First-principles data

| Crystal | Symmetry | Case | measured | Theory | Remark | Result |
|---|---|---|---|---|---|---|
| ZrTi2N3 | Immm | - | - | PBE | - | atomic volume 10.5 Å³ per atom |
| HfSTe | P3m1 | I<sub>S</sub> center, on 1 of 9 sublattice sites | - | r²SCAN+D3(BJ) | - | unit cell dimension a 3.802 Å; c-axis length 6.545 Å; average nearest-neighbor distance at the 3-coordinate dopant site 2.956 Å; change in cell volume per atom 3.566 % |
| CuTi<sub>2</sub>S<sub>4</sub> | I4<sub>1</sub>/amd | Zr<sub>Ti</sub> center, on 1 of 8 sublattice sites | - | PBEsol | doubtful | average DOS within approximately ±0.4 eV of the Fermi level 0.448 states/eV per atom |
| SiO<sub>2</sub> | - | slab model of the (0001) surface, with a thickness of about 7 Å | - | LAK | - | calculated VBM–CBM gap 4.24 eV |
| Na2CdCl4 | Pbam | (010) surface, 17.7 Å film | - | BLYP | - | VBM depth below vacuum 7.14 eV |
| MgZn3S4 | P3m1 | neutral S vacancy (site 1 of 4), 32-atom cell, from the pure elements | - | PBEsol | - | E<sub>form</sub> 3.75 eV |
| Ge<sub>3</sub>Si<sub>3</sub>N<sub>8</sub> | P-6 | neutral v<sub>Ge</sub> center, supercell size: 28 atoms, reference: pure elements | - | PBEsol | - | E<sub>form</sub> 9.44 eV |
| InTe | P6<sub>3</sub>/mmc | two-dimensional (2D) nanosheet, 2-layer slab | - | PW91 | - | E<sub>vac</sub> − E<sub>CBM</sub> 4.14 eV |
| BeNi | Pm-3m | (110) surface, 11.0 Å film | - | vdW-DF-cx | doubtful: it includes the strain energy of another functional's geometry | surface energy σ 2.98 J m⁻² |
| LiTi<sub>2</sub>O<sub>4</sub> | I4<sub>1</sub>/amd | neutral v<sub>Ti</sub> center, supercell size: 28 atoms, reference: pure elements | - | SevenNet-l3i5 (machine-learned potential) | - | E<sub>form</sub> 3.16 eV |
| Ag<sub>2</sub>Mg<sub>2</sub>CO | R3m | P<sub>C</sub> center, (0001) biaxial strain ε<sub>∥</sub> = -0.8% (ordered-cell indexing), 1 of 4 sublattice sites | - | PBE | doubtful: it includes the strain energy of another functional's geometry | energy of substitution -2.25 eV |
| Ti<sub>8</sub>Si<sub>7</sub>Ge | P2/m | - | - | r2SCAN | - | unit cell dimension a 7.628 Å; b lattice parameter 3.649 Å; c-axis length 8.363 Å |
| FeCoB | Fmmm | (110) slab, thickness t = 3.5 Å | - | LDA | - | total magnetic moment per atom 1.06 μ_B/atom |
| ZrO<sub>2</sub> | Pca2<sub>1</sub> | neutral v<sub>O</sub> center (4-fold site), periodic cell with 24 atoms | undoped ZrO2 (phase not stated): band gap = 5.8 eV (indirect) | HSE06@PBE | - | calculated widest band gap in the vicinity of the Fermi level 3.303 eV; calculated energy gap between occupied and unoccupied states 1.965 eV |
| PdSn<sub>4</sub> | Ccce | (001) slab, thickness t = 6.4 Å | - | r2SCAN | - | average DOS within approximately ±0.2 eV of the Fermi level 0.442 states/eV per atom |
| S | P3<sub>2</sub>21 | Sb<sub>S</sub> center, on 1 of 27 sublattice sites | undoped S (native sulfur, Fddd): band gap = 2.6 eV (approximate) | LDA | - | calculated widest band gap in the vicinity of the Fermi level 0.948 eV; calculated energy gap between occupied and unoccupied states 0.422 eV |
| TiTaO<sub>4</sub> | Cmmm | (010) slab, thickness t = 10.1 Å | - | SevenNet-l3i5 (machine-learned potential) | - | surface energy σ 0.55 J m⁻² |
| Ga4AlP2As3 | R3m | (11-20) surface, 7.9 Å film | - | PBEsol | - | E<sub>vac</sub> − E<sub>CBM</sub> 4.19 eV |
| Na<sub>2</sub>SnO<sub>3</sub> | C2/c | - | band gap = 4.2 eV (powder, diffuse reflectance at room temperature) | HSE06 | - | calculated VBM–CBM gap 4.33 eV |
| zinc blende SnC | - | (110) slab, slab thickness 10.8 Å, H-passivated | - | HSE06@PBE | - | VBM depth below vacuum 4.89 eV |
| HfZrN2 | P-6m2 | - | - | PBEsol | - | elastic tensor component C<sub>33</sub> 562.7 GPa; elastic tensor component C<sub>44</sub> 128.4 GPa; VRH Poisson's ratio 0.250; longitudinal wave velocity of the polycrystalline aggregate 6.806 km s⁻¹; transverse acoustic velocity v<sub>T</sub> in polycrystalline form 3.930 km s⁻¹; Θ<sub>D</sub> (elastic) 574.4 K |
| In<sub>3</sub>NP<sub>2</sub> | P3m1 | (11-20) slab, thickness t = 3.9 Å | - | PBEsol | - | calculated VBM–CBM gap 1.64 eV |
| Sr<sub>4</sub>PtAu<sub>3</sub>As<sub>4</sub> | P6<sub>3</sub>/mmc | - | - | MACE-MPA-0 (machine-learned potential) | - | Voigt–Reuss–Hill shear modulus 33.16 GPa; isotropic Young's modulus in the Voigt–Reuss–Hill (VRH) scheme 83.98 GPa; elastic tensor component C<sub>11</sub> 132.7 GPa; elastic tensor component C<sub>12</sub> 55.44 GPa; elastic tensor component C<sub>13</sub> 28.62 GPa; elastic tensor component C<sub>33</sub> 77.34 GPa |
| Pb2SnSe3 | P-3m1 | (11-20) surface, 8.5 Å film | - | PET-MAD-S 1.6 (machine-learned potential) | - | surface energy σ 0.25 J m⁻² |